{"formula": "monoclinic Sc8B2N2Se3S", "sg": "C2/m", "xc": "PBEsol", "ΔE_f [eV atom⁻¹]": -1.45}
{"formula": "monoclinic MgHgZn2Te4", "sg": "C2", "xc": "PBE0", "remark": "doubtful: it includes the strain energy of another functional's geometry", "E − E(I-42m ordering) [meV atom⁻¹]": -5.501}
{"formula": "tetragonal MgPbP2", "sg": "I-42d", "case": "under uniaxial strain of +2.4% in the [001] direction, other dimensions fixed", "xc": "r2SCAN", "electron band mass [mₑ]": 0.09}
{"formula": "trigonal KTlZn2As2", "sg": "P-3m1", "xc": "r2SCAN-L", "ΔE_f [eV atom⁻¹]": -0.37}
{"formula": "W4Se5Te3", "sg": "Cm", "case": "+1.2% uniaxial strain along [010]", "xc": "SCAN", "calculated min. direct gap [eV]": 1.105}
{"formula": "NiAs-type TiTe", "sg": "P63/mmc", "case": "at 4.5 GPa", "xc": "HSE06", "volume [A^3/atom]": 19.8, "measured": "TiTe (P63/mmc) at ambient pressure: volume = 20.34 Å³/atom (diffraction)"}
{"formula": "NpTe", "sg": "Fm-3m", "xc": "LDA", "bulk modulus [GPa]": 74, "measured": "bulk modulus = 62 GPa"}
{"formula": "beta-GaSe", "case": "uniaxial [0001] strain of -1%", "xc": "HSE06+D3", "calculated min. direct gap [eV]": 1.868, "median energy of optical transitions [eV]": 5.847, "strain energy E_s [meV atom⁻¹]": 0.264, "uniaxial stress σ (positive in tension) [GPa]": -0.310, "measured": "unstrained GaSe (P63/mmc): smallest direct gap = 1.97 eV (powder, diffuse reflectance)"}
{"formula": "monoclinic Rb2PbI4", "sg": "C2/m", "xc": "PET-OMat-S (machine-learned potential)", "bulk modulus [GPa]": 9}
{"formula": "InGaAs2", "sg": "P3m1", "xc": "LDA", "volume [A^3/atom]": 24.7}
{"formula": "rhombohedral PdPbI6", "sg": "R-3m", "xc": "vdW-DF3-opt1", "remark": "doubtful: the average over energy may be far from the value at the Fermi level itself, and can even change the other way", "electronic density of states near the Fermi level (within about 0.2 eV) [states/eV per atom]": 0.529}
{"formula": "tetragonal CaY2Pt3", "sg": "P4/mmm", "xc": "vdW-DF2", "remark": "doubtful: it includes the strain energy of another functional's geometry", "ΔE_f [eV atom⁻¹]": -1.33}